First-principles data

compound; symmetry; case; functional; remark; result; experimental value
AuIn2Cl3; P-3m1; -; DFT (PBEsol); -; wavenumber of the lowest-lying optical phonon at the Brillouin zone centre (negative if imaginary) -54.52 cm-1; -
zinc-blende InP; F-43m; -; PBE+D3(BJ); -; bulk elastic modulus 66 GPa; bulk modulus = 73 GPa
Cd4PbS4Se; I-4m2; (100)-plane biaxial strain: -3%; DFT (LDA); doubtful; directionally averaged hole effective mass (harmonic mean) 1.559 m0; -
ZrTi2CN2; I4/mmm; (110)-plane biaxial strain: -3%; DFT (PBEsol); -; "density of states within about 0.2 eV of the Fermi energy 0.354 states/eV per atom; strain energy per atom 43.05 meV atom⁻¹; mean biaxial stress (tension positive) -23.35 GPa"; -
tetraindium tritelluride; R-3m; -; r2SCAN+rVV10; -; atomic volume 30.0 Å³/atom; In4Te3 (Pnnm): volume = 31.62 Å³/atom (diffraction)
Ti3ReTe8; P-6m2; at 0.5 GPa; vdW-DF; -; atomic volume 30.4 Å³/atom; -
ZnS; P3m1; +2.25% shear strain between [1-100] and [11-20]; DFT (PBE); -; "average nearest-neighbor distance 2.352 Å; d_min(Zn–first shell) 2.351 Å; maximum first-shell bond length around zinc 2.365 Å"; -
SbNb2PO10; Pm; -; DFT (r2SCAN); -; atomic volume 13.8 Å³/atom; -
ordered Sr0.75Ca0.25Se; Cmmm; (001)-plane biaxial strain: -2.4%; PET-OMAD-S+D3(BJ) (machine-learned potential); -; atomic volume 26.6 Å³/atom; -
BiSbSe3; -; sheet; DFT (PBE); -; electron affinity 4.92 eV; -
ordered Mg0.8Zn0.2O; R-3m; -; SevenNet-0 (machine-learned potential); without LO-TO splitting; highest-frequency Γ mode without LO–TO splitting 590 cm-1; -
Ni3Au3Sn2; Pm; on the lattice of Ni3Cu3Sn2; LAK; -; density of states within about 0.2 eV of the Fermi energy 0.447 states/eV per atom; -
Hf2SrBaO6; P4/mmm; -; DFT (LDA); doubtful; directionally averaged hole effective mass (harmonic mean) 1.185 m0; -
Fe4NbY; F-43m; -; DFT (LDA); -; magnetic moment per atom 0.90 Bohr magnetons per atom; -
FeRu; P4/mmm; +1% uniaxial strain along [100], other dimensions held; DFT (PBEsol); doubtful; "average nearest-neighbor distance 2.545 Å; d_min(Fe–first shell) 2.545 Å; maximum first-shell bond length around iron 2.595 Å"; -
iridium monosilicide; P213; -; DFT (PBEsol); -; "cell length a 4.729 Å; calculated density 13.84 g/cm3; average nearest-neighbor distance 2.468 Å"; IrSi (Pnma): density = 13.1 g/cm³
LaBaSi4; P2/m; -; DFT (PBE); -; density of states within about 0.2 eV of the Fermi energy 0.492 states/eV per atom; -
Ag3Cu3Al2; Pmm2; -; PBE+SOC; -; density of states within about 0.2 eV of the Fermi energy 0.312 states/eV per atom; -
MnGaSe2Br; P2/m; -; MS2; not the ground state; "density of states within about 0.2 eV of the Fermi energy 0.024 states/eV per atom; spin polarisation in the vicinity of the Fermi level 11.17 %; maximum atom-resolved spin moment 4.485 μB"; -
PdHg2Zn; Pmm2; -; DFT (PBEsol); -; "cell length a 3.086 Å; lattice parameter b 4.493 Å; c-axis length 5.045 Å; calculated density 13.60 g/cm3; average nearest-neighbor distance 2.771 Å; d_min(Hg–first shell) 2.823 Å"; -
Ge5HfN8; I-4; -; GLLB-SC; -; average electron effective mass 0.24 m0; -
AlGa4InP6; R3; (0001)-plane biaxial strain: -2%; GFN1-xTB (tight binding); -; "strain energy per atom 9.212 meV atom⁻¹; mean biaxial stress (tension positive) -3.363 GPa"; -
Pt5La; P6/mmm; +3% biaxial strain parallel to (0001), zero out-of-plane strain; DFT (PBEsol); -; calculated band gap Eg 0.00 eV; unstrained Pt5La (CaCu5 type, P6/mmm): band gap = 0 eV (a metal, no gap)
rubidium niobate; Amm2; at the lattice parameters of KNbO3; HSE06@PBE; -; calculated Eg (direct) 4.424 eV; -
SnCuCo; P63/mmc; -; DFT (PBE); -; density of states within about 0.2 eV of the Fermi energy 0.738 states/eV per atom; -
high tridymite (silica); -; +2.4% uniaxial deformation along [11-20]; LAK; doubtful; directionally averaged hole effective mass (harmonic mean) 1.587 m0; -
Sn3SrO4; -; 2D sheet; DFT (PBEsol); doubtful; calculated band gap Eg 1.95 eV; -
Si2CGe; I-42d; (100)-plane biaxial strain: +1.5%; DFT (LDA); -; wavenumber of the lowest-lying optical phonon at the Brillouin zone centre (negative if imaginary) 156.1 cm-1; -
barium; P6/mmm; -; PET-OMat-S (machine-learned potential); -; structural energy difference ΔE relative to the bcc phase 185.1 meV atom⁻¹; -
Ti2ZrHfO8; I-4m2; at the lattice parameters of HfZrSi2O8; DFT (PBEsol); -; "average nearest-neighbor distance 1.787 Å; average nearest-neighbor distance at the 4-coordinate Ti site 1.738 Å"; -
ZnCu2O4; I41/amd; (100)-plane biaxial strain: -1%; DFT (PBEsol); -; atomic volume 10.7 Å³/atom; -
Sr2MnBiO6; Fm-3m; -; DFT (LDA); doubtful: it includes the strain energy of another functional's geometry; ΔHf -2.42 eV per atom; -